Computed values

trigonal GaTl2LiF6 in P-3m1; TASK (remark: doubtful); hole eff. mass (directional harmonic avg.) 1.838 m₀
MgLaCu2 in R-3m; r2SCAN (remark: doubtful); ħω_p,c 3.228 eV
tetragonal BiRh2Nb2Sb in P-4m2; r2SCAN-L; net magnetic moment μ 0.00 μB/atom
rhombohedral Al2Ga5P3Sb4 in R3m, -3% biaxial strain in the (0001) plane; r2SCAN; lowest zone-centre optic mode frequency (negative when imaginary) 30.47 cm-1
tetragonal Zn4HgTe4S in I-4; LDA; atomic volume 26.4 Å^3/atom
V3W5 in Im-3m, -0.75% biaxial strain in the (110) plane; PET-OMat-S (machine-learned potential); lowest zone-centre optic mode frequency (negative when imaginary) 141.6 cm-1
Hf5TiMo2Ga4 in Cm; PBEsol; K_0 145 GPa
rhombohedral Mo2Ta2Nb3 in R-3m, on the lattice of Nb3W2Mo2; HSE06; calculated band-gap energy 0.00 eV
C15 Ir2Y; MACE-MPA-0 (machine-learned potential); lowest zone-centre optic mode frequency (negative when imaginary) 76.90 cm-1
trigonal Na2K3RbAs2 in P3m1, -2% uniaxial strain along [11-20]; r2SCAN; lowest zone-centre optic mode frequency (negative when imaginary) 48.81 cm-1
hexagonal Nb2Si in P6_3/mmc, on the lattice of Hf2Si; r2SCAN; mean nearest-neighbor separation 2.760 Å; d_avg (Nb site to first-shell neighbours) 2.990 Å
CdAlBiS in R3m; PET-OMAD-S (machine-learned potential); shear modulus (VRH average) 17.14 GPa; VRH-averaged elastic modulus E 45.71 GPa; C11 75.34 GPa; C12 34.56 GPa; C13 27.49 GPa; C33 81.87 GPa
cubic ZnNiCoZr in F-43m; optB88-vdW; ΔE_f -0.36 eV per atom
MnSn2 in Pnnm; PBEsol (remark: not the ground state); net magnetic moment μ 0.92 μB/atom
trigonal Ag2CaAs2 in P-3m1; HSE06; average DOS within approximately ±0.2 eV of the Fermi level 0.425 states/eV per atom
tetragonal LuBaO2Cl in P4mm; HSE06+BSE; n_BSE(589 nm) 1.986
cubic GeN2 in Pa-3, on the lattice of SiN2; HSE06; calculated minimum direct band gap 6.656 eV
rhombohedral BaSrBr2 in R-3m, on the lattice of SrCaBr2; PBEsol; average DOS within approximately ±0.2 eV of the Fermi level 0.669 states/eV per atom; mean carrier speed at the Fermi energy 3.893 10⁵ m/s
D022 TaNi3 in I4/mmm, -3.6% biaxial strain in the (001) plane, other dimensions held; PBEsol (remark: without LO-TO splitting); top zone-centre optical mode 302 cm-1
Zr2AgIn in Pmmm; LDA; atomic volume 19.6 Å^3/atom
orthorhombic PbSnGe2 in Pmc2_1, +0.8% biaxial strain in the (001) plane; PET-OMAD-S (machine-learned potential) (remark: without LO-TO splitting); top zone-centre optical mode 210 cm-1
tetragonal Sc2Ba2P2O in I4/mmm; PBEsol; unit-cell edge length a 4.199 Å; c 20.92 Å; ρ 3.985 g/cm^3; mean nearest-neighbor separation 2.582 Å
PdSi2 in Fm-3m; HSE06; average DOS within approximately ±0.2 eV of the Fermi level 0.237 states/eV per atom; mean carrier speed at the Fermi energy 9.759 10⁵ m/s
MnPtCl6 in R-3; PBEsol (remark: doubtful: two programs disagree under PBEsol); largest atomic spin magnetic moment 4.106 μB
monoclinic In3V2 in C2/m; HSE12; lowest zone-centre optic mode frequency (negative when imaginary) 70.46 cm-1
HgF in I4/mmm, at 8 GPa; r2SCAN+D3(BJ); lowest zone-centre optic mode frequency (negative when imaginary) 43.79 cm-1
monoclinic SnCu5 in C2/m, on the lattice of Pt5Sn; r2SCAN (remark: without LO-TO splitting); top zone-centre optical mode 136 cm-1
ScCo3B2 in P6/mmm, +3% uniaxial strain along [11-20]; MACE-MPA-0 (machine-learned potential) (remark: without LO-TO splitting); top zone-centre optical mode 693 cm-1
orthorhombic Ti6Ta3ZrHf2 in Cmmm, on the lattice of Hf2ZrTa3Mn6; r2SCAN (remark: without LO-TO splitting); top zone-centre optical mode 279 cm-1
tetragonal Ga2InP3 in I-4m2, +1.2% biaxial strain in the (001) plane; PBEsol; energy difference ΔE with respect to the unstrained lattice 2.156 meV per atom; mean in-plane stress (negative in compression) 1.372 GPa
Al5P3As2 in Imm2; GFN1-xTB (tight binding); K_0 69 GPa
In2S3 in C2/m, on the lattice of Sc2S3; HSE06; calculated band-gap energy 1.73 eV; vs experimental value: unstrained In2S3 (I41/amd): band gap 2.12 eV (powder, optical characterisation)